Simulation summary

r2SCAN predicts that Tl3Au5CuAs4P2 (P21/m, #11) has a volume of 23.1 Å^3/atom.
Measurements on Zn3As2O6 (Pbam) find a volume of 15.58 Å³/atom (diffraction). PBEsol gives zinc orthoarsenite (Pbam, #55) a volume of 15.7 Å^3/atom.
r2SCAN gives Ni7TiZr7As8H (Pm, #6) a volume of 15.1 Å^3/atom.
Experiment gives WP (Pnma) a volume of 14.39 Å³/atom (diffraction). r2SCAN gives tungsten phosphide (I41md, #109) a volume of 14.8 Å^3/atom.